Simulation summary

compound; symmetry; system; functional; remark; result; observed
tetrataenite (NiFe); -; -; PET-OMat-S (machine-learned potential); -; "shear modulus (Hill average) 84.99 GPa; Young's modulus (Hill average) 218.8 GPa; elastic constant C11 326.2 GPa; elastic constant C12 28.81 GPa; elastic constant C13 140.6 GPa; elastic constant C33 283.0 GPa"; -
SnGeS2; R3m; -; PBE; -; "density 4.596 g/cm³; mean distance to the nearest neighbour 2.681 Å; lattice constant a 3.958 Å; lattice constant c 20.41 Å; mean distance from the S site to its first shell of neighbours 2.773 Å"; -
Hg2NF; R3m; -; r2SCAN; -; "density of states within about 0.2 eV of the Fermi level 0.265 states/eV per atom; mean Fermi velocity 2.758 10⁵ m/s"; -
W4Ag3; Fmm2; uniaxial strain ε = -1.5% along [001]; EAM (force field); -; "energy relative to the unstrained cell 2.881 meV/atom; uniaxial stress, positive in tension -3.656 GPa"; -
NbSiC2; R3m; applied [11-20]–[1-100] shear of +5.4%; SevenNet-l3i5 (machine-learned potential); -; "energy relative to the unstrained cell 10.23 meV/atom; shear stress 4.886 GPa"; -
CsCl-type LiAg; Pm-3m; -; PBE; -; "density 5.942 g/cm³; mean distance to the nearest neighbour 2.752 Å; lattice constant a 3.178 Å; mean distance from the Ag site to its 8 nearest neighbours 2.752 Å"; density 5.99 g/cm³ (CsCl type), a = 3.168 Å (X-ray diffraction)
rock-salt AgCl; Fm-3m; -; GW (G₀W₀@PBEsol); -; theoretical band gap 2.08 eV; band gap 3.3 eV (approximate)
CuNiRh4S8; F-43m; -; MACE-MPA-0 (machine-learned potential); -; volume 16.8 Å³/atom; -
Fe2CoNiB4; Pm; (001) in-plane biaxial strain of +1%; PBE; -; "longest distance from Fe to its first shell of neighbours 2.176 Å; strain normal to the (001) plane -1.242 %"; -
WSe3; P4/nmm; -; PBEsol; doubtful; density of states within about 0.2 eV of the Fermi level 0.304 states/eV per atom; -
YSc4InN6; Cm; -; PBEsol; -; hole mass (harmonic mean over directions) 0.412 m_e; -
ZnIn; Pmma; on the lattice of MgZn; CHGNet 0.3.0 (machine-learned potential); without LO-TO splitting; top optical phonon 148 cm-1; -
BaSrHf2O6; Fm-3m; -; PET-OMat-S (machine-learned potential); without LO-TO splitting; top optical phonon 814 cm-1; -
Ge9Si; I-4m2; -; r2SCANh; doubtful: the step to a band edge, which was taken from another method's bands, may not hold here; theoretical band gap 0.94 eV; -
AgInPCl; P3m1; -; PBE; -; mean electron mass 0.11 m_e; -
Ge2SiC; Pmm2; -; PET-MAD-S 1.6 (machine-learned potential); "doubtful: it relaxed to a cell whose proportions differ from the given one's by over 8%; without LO-TO splitting"; top optical phonon 652 cm-1; -
CdIn2Se2Te2; Ama2; -; PBE; -; energy relative to the C2 order 15.85 meV/atom; -
ZrSe3; P2_1/m; -; PBE+D3(BJ); -; volume 23.0 Å³/atom; volume 23.89 Å³/atom (diffraction)
BaSnP2O8; C2/m; uniaxial [001] strain of +2.4%, laterally clamped; PBEsol; -; "mean distance to the nearest neighbour 1.686 Å; shortest distance from Sn to its first shell of neighbours 2.007 Å; longest distance from Sn to its first shell of neighbours 2.073 Å"; -
Ag2TaNbO6; R-3; -; MACE-MPA-0+D3(BJ) (machine-learned potential); -; "elastic constant C44 63.58 GPa; Poisson's ratio (Hill average) 0.330; longitudinal speed of sound in a polycrystal 5.870 km/s; transverse speed of sound in a polycrystal 2.954 km/s; elastic Debye temperature 427.2 K"; -
SnGe3Se4; Pm; (001) in-plane biaxial strain of -3%; rev-vdW-DF2; -; "energy relative to the unstrained cell 13.40 meV/atom; mean in-plane stress, positive in tension -2.826 GPa"; -
Rb2IrF6; P-3m1; -; r2SCAN; -; net moment 0.11 μB/atom; -
Pb5STe4; I4/mmm; (001) in-plane biaxial strain of -1.5%; PBE; -; strain normal to the (001) plane 0.241 %; -
SnGe5N8; Pm; -; PET-OMAD-S (machine-learned potential); -; energy of formation -0.10 eV/atom; -
WMo3S8; Pmm2; -; rev-vdW-DF2; -; theoretical band gap 0.84 eV; -
Sr2SbF; P4/mmm; -; PBEsol; -; energy of formation -2.07 eV/atom; -
PtNi3GeSi3; Pm; uniaxial strain ε = +1.5% along [100]; PBE; -; density of states within about 0.2 eV of the Fermi level 0.291 states/eV per atom; -
alpha-NaAlO2; -; uniaxial strain ε = +1% along [1-100]; GW (G₀W₀@PBE); -; theoretical smallest direct gap 7.266 eV; -
FeSi-type RuSi; -; 1.5 GPa; PBEsol; without LO-TO splitting; top optical phonon 452 cm-1; -
BaNi2P2O8; R-3; -; TPSS; -; "hole mass (harmonic mean over directions) 5.241 m_e; largest spin moment on one atom 1.618 μB"; ordered moment 2 μB (for Ni, 4.2 K, neutron diffraction)
CrRe; Pm-3m; 16 GPa; r2SCAN; -; volume 12.5 Å³/atom; -
RbKZn2F6; P4/mmm; -; HSE06@PBE; -; theoretical smallest direct gap 7.666 eV; -